Compound; Space group; System; Theory; Remark; Result; expt.
NbMo5Pt2; P-4m2, no. 115; -; HSE06; -; density of states within about 0.2 eV of the Fermi level 0.779 states/eV per atom; -
Cu2GeO3; Imm2; -; PBEsol; -; density of states within about 0.2 eV of the Fermi level 0.135 states/eV per atom; -
Ba3Sb2 (tribarium diantimonide); P-3m1, no. 164; -; PBEsol; -; volume 42.6 Å³/atom; -
epsilon-Au3In; -; -3% uniaxial strain along [001]; HSE06; without LO-TO splitting; highest zone-center phonon frequency 147 cm-1; -
ordered PbSe0.5Te0.5; R-3m, no. 166; -1.5% biaxial strain in the (0001) plane; PBEsol; -; computed smallest direct gap 0.363 eV; unstrained PbSe0.5Te0.5 (alloy, Fm-3m): band gap 0.3 eV (300 K, optical gap)
BaHN; Pnma, no. 62; -; PBEsol; -; bulk modulus 26 GPa; -
MgPbSn2Te4; P2/m; -; mBEEF; doubtful: it includes the strain energy of another functional's geometry; formation energy -0.41 eV/atom; -
FeCo2Al4; I4/mmm, no. 139; -; optB88-vdW; -; volume 13.0 Å³/atom; -
W3VCN; Imm2, no. 44; -1.5% biaxial strain in the (010) plane; optB86b-vdW; -; density of states within about 0.2 eV of the Fermi level 0.401 states/eV per atom; -
Bi3Sb2Te; P-3m1, no. 164; -; PBEsol; -; bulk modulus 57 GPa; -
BaMgCd; P-6m2, no. 187; -; r2SCAN; -; "resistivity times mean free path, ρλ (in the basal plane) 14.10 10⁻¹⁶ Ω m²; resistivity times mean free path, ρλ (along c) 23.37 10⁻¹⁶ Ω m²"; -
CaF2-type cobalt disilicide; -; -1% biaxial strain in the (111) plane; LDA; -; "resistivity times mean free path, ρλ (in the basal plane) 8.988 10⁻¹⁶ Ω m²; resistivity times mean free path, ρλ (along c) 9.234 10⁻¹⁶ Ω m²; energy relative to the unstrained cell 2.890 meV/atom; mean in-plane stress, positive in tension -3.623 GPa"; -
ScGaZnO4; R3m, no. 160; +1.5% biaxial strain in the (0001) plane; MS-PBEl; -; "energy relative to the unstrained cell 3.923 meV/atom; mean in-plane stress, positive in tension 3.805 GPa"; -
Ti6CN5; P-31m, no. 162; -; r2SCAN; -; phonon-limited resistivity at 300 K 26.9 μΩ cm; -
Ti2Al; P63/mmc, no. 194; -; RPA@r2SCAN; -; formation energy -0.31 eV/atom; -
Cs2AsOF5; I4mm, no. 107; -; r2SCAN; -; static dielectric constant 5.1; -